We ran DFT (PBEsol) on Hf1 S4 Sn1 in P21/m, #11 (using the HfTiS4 cell parameters) (remark: without LO-TO splitting) and found that its highest optical phonon frequency at Γ is 381 cm^-1.

When D022 TaAl3 in I4/mmm, #139 (ε_[001] = -2%, uniaxial) is calculated with EAM (force field) (remark: without LO-TO splitting), the highest optical phonon frequency at Γ is 275 cm^-1.

When NiAs-type TiSe in P63/mmc, #194 is calculated with DFT (LDA) (remark: without LO-TO splitting), the highest optical phonon frequency at Γ is 282 cm^-1.

We ran MACE-MPA-0+D3(BJ) (machine-learned potential) on Ga1 In1 Lu2 O6 in P-6m2, #187 (remark: without LO-TO splitting) and found that its highest optical phonon frequency at Γ is 678 cm^-1.

When Al2 Ni1 Ru1 in P4/mmm, #123 (applied [100]–[001] shear of +1.5%) is calculated with MACE-MPA-0 (machine-learned potential) (remark: without LO-TO splitting), the highest optical phonon frequency at Γ is 375 cm^-1.

When Ca1 Cd2 Sb2 in P-3m1, #164 (using the CaMn2Sb2 cell parameters) is calculated with DFT (PBEsol) (remark: without LO-TO splitting), the highest optical phonon frequency at Γ is 207 cm^-1.

When C1 Na6 Se1 in Pmmm, #47 is calculated with WC (remark: without LO-TO splitting), the highest optical phonon frequency at Γ is 315 cm^-1.

We ran DFT (PBEsol) on Cs2 I6 Zr1 in Fm-3m, #225 (-1.6% (001) biaxial strain) (remark: without LO-TO splitting) and found that its highest optical phonon frequency at Γ is 184 cm^-1.

When SnPbS2 in P4/nmm is calculated with DFT (PBEsol) (remark: without LO-TO splitting), the highest optical phonon frequency at Γ is 208 cm^-1.

We ran MACE-MPA-0 (machine-learned potential) on ordered AlP0.75As0.25 in Cm, #8 (remark: without LO-TO splitting) and found that its highest optical phonon frequency at Γ is 412 cm^-1.

When AlB2-type TaB2 in P6/mmm (-0.75% biaxial strain in the (0001) plane) is calculated with DFT (PBE) (remark: without LO-TO splitting), the highest optical phonon frequency at Γ is 825 cm^-1.

When Hg5 S1 Se2 Te2 in R3m, #160 is calculated with DFT (PBEsol) (remark: without LO-TO splitting), the highest optical phonon frequency at Γ is 239 cm^-1.

We ran PET-MAD-S 1.6 (machine-learned potential) on Ge1 Pb1 Pt4 in P-6m2, #187 (remark: without LO-TO splitting) and found that its highest optical phonon frequency at Γ is 188 cm^-1.

When spinel CdCr2S4 in Fd-3m is calculated with DFT (r2SCAN) (remark: without LO-TO splitting), the highest optical phonon frequency at Γ is 388 cm^-1. In the lab, it shows a highest zone-centre phonon of 396 cm⁻¹ (cubic spinel, single crystal, Raman scattering).

When Be1 Mg1 O2 in P3m1, #156 (ε_[1-100] = +1.5%, uniaxial) is calculated with DFT (PBEsol) (remark: without LO-TO splitting), the highest optical phonon frequency at Γ is 842 cm^-1.

When Cd1 Hg1 Se2 Te2 Zn2 in Cmm2, #35 is calculated with SevenNet-0+D3(BJ) (machine-learned potential) (remark: without LO-TO splitting), the highest optical phonon frequency at Γ is 183 cm^-1.

When TlAlH4 in I4/mcm is calculated with DFT (PBE) (remark: without LO-TO splitting), the highest optical phonon frequency at Γ is 1812 cm^-1.

When Au1 Cd1 Si8 in Cmmm, #65 is calculated with PET-OMat-S (machine-learned potential) (remark: doubtful: it relaxed to a cell whose proportions differ from the given one's by over 8%; without LO-TO splitting), the highest optical phonon frequency at Γ is 420 cm^-1.

We ran PET-MAD-S 1.6+D3(BJ) (machine-learned potential) on wolframite-type ScTaO4 (-3% (001) biaxial strain) (remark: without LO-TO splitting) and found that its highest optical phonon frequency at Γ is 850 cm^-1.

When C2 Si1 Ti1 in P3m1, #156 (+1% strain along the [0001] axis, no transverse cell relaxation) is calculated with PET-MAD-S 1.6 (machine-learned potential) (remark: without LO-TO splitting), the highest optical phonon frequency at Γ is 783 cm^-1.

We ran DFT (PBE) on double perovskite Ba2ZnMoO6 (pressure: 4 GPa) (remark: without LO-TO splitting) and found that its highest optical phonon frequency at Γ is 762 cm^-1. In experiments on Ba2ZnMoO6 (Fm-3m) at ambient pressure, the highest zone-centre phonon is 785 cm⁻¹ (powder, Raman).

We ran DFT (PBE) on C11 Si1 in Cm, #8 (remark: without LO-TO splitting) and found that its highest optical phonon frequency at Γ is 1264 cm^-1.

We ran SevenNet-l3i5 (machine-learned potential) on Mo1 Ni1 in P2/m, #10 (remark: without LO-TO splitting) and found that its highest optical phonon frequency at Γ is 267 cm^-1.

When Cs2 F6 Fe1 Li1 in P-3m1, #164 is calculated with SevenNet-0 (machine-learned potential) (remark: without LO-TO splitting), the highest optical phonon frequency at Γ is 513 cm^-1.

When PbSi7 in Amm2 is calculated with DFT (r2SCAN) (remark: without LO-TO splitting), the highest optical phonon frequency at Γ is 493 cm^-1.

When Hf1 O6 Ru1 Sn2 in I4/m, #87 is calculated with MACE-MPA-0 (machine-learned potential) (remark: without LO-TO splitting), the highest optical phonon frequency at Γ is 736 cm^-1.

When C5 Hf2 Si3 in P3m1, #156 (+3% (11-20) biaxial strain, out-of-plane dimension fixed) is calculated with DFT (PBEsol) (remark: without LO-TO splitting), the highest optical phonon frequency at Γ is 803 cm^-1.

We ran WC on rutile-type RuO2 (pressure: 3 GPa) (remark: without LO-TO splitting) and found that its highest optical phonon frequency at Γ is 742 cm^-1. Experiment gives RuO2 (rutile, P42/mnm) at ambient pressure a highest zone-centre phonon of 716 cm⁻¹ (single crystal, B2g, highest of Raman-active modes only, Raman scattering).

When ordered GaP0.5As0.5 in P3m1, #156 (using the In2PAs cell parameters) is calculated with SevenNet-0 (machine-learned potential) (remark: without LO-TO splitting), the highest optical phonon frequency at Γ is 277 cm^-1.

We ran PET-OMat-S (machine-learned potential) on Ba3SeTe2 in P-6m2 (remark: without LO-TO splitting) and found that its highest optical phonon frequency at Γ is 136 cm^-1.

We ran PBE+D3 on ordered In0.5Ga0.5Sb in P3m1, #156 (ε_[11-20] = -1%, uniaxial) (remark: without LO-TO splitting) and found that its highest optical phonon frequency at Γ is 220 cm^-1.

When N2 Sc1 Y1 in R-3m, #166 is calculated with DFT (r2SCAN) (remark: without LO-TO splitting), the highest optical phonon frequency at Γ is 617 cm^-1.